We ran HSE06 on MnFe3O5 (space group Cmcm) and found that its calculated min. direct gap is 1.71 eV.

We ran HSE06 on AgPuTe2 (space group P-421m) and found that its calculated min. direct gap is 1.22 eV.

We ran HSE06 on GeSi2As3 (space group C2/m) and found that its calculated min. direct gap is 1.49 eV and its calculated band gap including spin-orbit coupling is 1.37 eV.

We ran HSE06 on Li2Ba2Pb7(P4O13)2(P2O7)2 (space group P-1) and found that its calculated min. direct gap is 5.45 eV, its calculated band gap including spin-orbit coupling is 5.00 eV and its calculated minimum vertical band gap in the presence of SOC is 5.00 eV.

When Sr3UN4 (space group P2/c) is calculated with HSE06, the calculated min. direct gap is 2.67 eV, the calculated band gap including spin-orbit coupling is 2.39 eV and the calculated minimum vertical band gap in the presence of SOC is 2.42 eV.

When K2PbVCl6 (space group P-1) is calculated with HSE06, the calculated min. direct gap is 3.63 eV and the calculated band gap including spin-orbit coupling is 2.91 eV.

We ran HSE06 on BaZrS3 (space group C2/m) and found that its calculated min. direct gap is 0.91 eV and its calculated band gap including spin-orbit coupling is 0.88 eV. In the lab, BaZrS3 (Pnma) shows a band gap of 1.78 eV (powder, diffuse reflectance). In the lab, BaZrS3 (distorted perovskite, Pnma) shows a band gap of 1.85 eV (ceramic, optical measurement).

We ran HSE06 on Li3BiO(OH)4·2H2O (space group P-1) and found that its calculated min. direct gap is 5.65 eV, its calculated band gap including spin-orbit coupling is 5.17 eV and its calculated minimum vertical band gap in the presence of SOC is 5.30 eV.

When Tl2Ag2NpSe4 (space group C2/m) is calculated with r2SCAN+rVV10, the calculated min. direct gap is 0.88 eV and the calculated band gap including spin-orbit coupling is 0.65 eV.

We ran r2SCAN+rVV10 on Cs2KGaAs2 (space group Ibam) and found that its calculated min. direct gap is 1.16 eV.

When NiMnS4 (space group Imma) is calculated with HSE06, the calculated min. direct gap is 0.35 eV.

We ran HSE06 on Tm2MoO6 (space group C2/c) (remark: 4f levels left out) and found that its calculated min. direct gap is 3.29 eV.

We ran HSE06 on RbLaBe2F8 (space group R-3) and found that its calculated min. direct gap is 8.90 eV and its calculated band gap including spin-orbit coupling is 8.78 eV.

When LiFePuO6 (space group P4_2nm) is calculated with r²SCAN, the calculated min. direct gap is 1.22 eV and the calculated band gap including spin-orbit coupling is 1.02 eV.

We ran HSE06 on RbKHfO3 (space group C2/c) and found that its calculated min. direct gap is 4.87 eV, its calculated band gap including spin-orbit coupling is 4.85 eV and its calculated minimum vertical band gap in the presence of SOC is 4.85 eV.

When SrO (space group Pm-3m) is calculated with HSE06, the calculated min. direct gap is 4.39 eV and the calculated band gap including spin-orbit coupling is 4.33 eV. When SrO (Fm-3m) is measured, the band gap is 5.7 eV. When SrO (NaCl structure, Fm-3m) is measured, the smallest direct gap is 5.79 eV (2 K, at X).

We ran HSE06 on MgMnP2O7 (space group P-1) and found that its calculated min. direct gap is 5.68 eV.

We ran HSE06 on RbNCl (space group P21/c) and found that its calculated min. direct gap is 5.60 eV and its calculated band gap including spin-orbit coupling is 5.56 eV.

We ran HSE06 on Fr2NaTbBr6 (space group Fm-3m) (remark: 4f levels left out) and found that its calculated min. direct gap is 5.51 eV, its calculated band gap including spin-orbit coupling is 5.35 eV and its calculated minimum vertical band gap in the presence of SOC is 5.35 eV.

We ran HSE06 on MnInTiTe3 (space group P2_1/m) and found that its calculated min. direct gap is 0.85 eV and its calculated band gap including spin-orbit coupling is 0.73 eV.

When Li2FeW2O8 (space group P-1) is calculated with HSE06, the calculated min. direct gap is 2.72 eV and the calculated band gap including spin-orbit coupling is 2.63 eV.

When SrLaAuTe3 (space group Cmcm) is calculated with HSE06, the calculated min. direct gap is 1.62 eV, the calculated band gap including spin-orbit coupling is 1.20 eV and the calculated minimum vertical band gap in the presence of SOC is 1.40 eV.

When FrY3F10 (space group Fm-3m) is calculated with HSE06, the calculated min. direct gap is 9.21 eV, the calculated band gap including spin-orbit coupling is 8.43 eV and the calculated minimum vertical band gap in the presence of SOC is 8.50 eV.

When CuCN2 (copper carbodiimide) (space group Cmcm) is calculated with HSE06, the calculated min. direct gap is 2.29 eV.

We ran HSE06 on TlBO2 (thallium metaborate) (space group P4_1) and found that its calculated min. direct gap is 3.79 eV, its calculated band gap including spin-orbit coupling is 3.65 eV and its calculated minimum vertical band gap in the presence of SOC is 3.66 eV.

We ran HSE06 on triclinic tungsten trioxide and found that its calculated min. direct gap is 2.99 eV, its calculated band gap including spin-orbit coupling is 2.96 eV and its calculated minimum vertical band gap in the presence of SOC is 2.96 eV. Experimentally, it has a band gap of 2.6 eV (δ (triclinic), before transition to ε phase near -40 C).

We ran HSE06 on K3La3CeSe8 (space group R-3m) and found that its calculated min. direct gap is 2.25 eV, its calculated band gap including spin-orbit coupling is 1.97 eV and its calculated minimum vertical band gap in the presence of SOC is 2.05 eV.

When C3H12BN (trimethylamine borane) (space group P2_1/c) is calculated with HSE06, the calculated min. direct gap is 7.63 eV and the calculated band gap including spin-orbit coupling is 7.63 eV.

We ran HSE06 on CsGeAt3 (space group R3m) and found that its calculated min. direct gap is 0.85 eV, its calculated band gap including spin-orbit coupling is 0.32 eV and its calculated minimum vertical band gap in the presence of SOC is 0.33 eV.

We ran HSE06 on C10H16N8O3 (space group I41) and found that its calculated min. direct gap is 4.22 eV and its calculated band gap including spin-orbit coupling is 4.16 eV.

When Ho2SiAt2 (space group R-3m) is calculated with HSE06 (remark: 4f levels left out), the calculated min. direct gap is 0.87 eV.

We ran r²SCAN on BaCuF5 (space group Immm) and found that its calculated min. direct gap is 0.39 eV.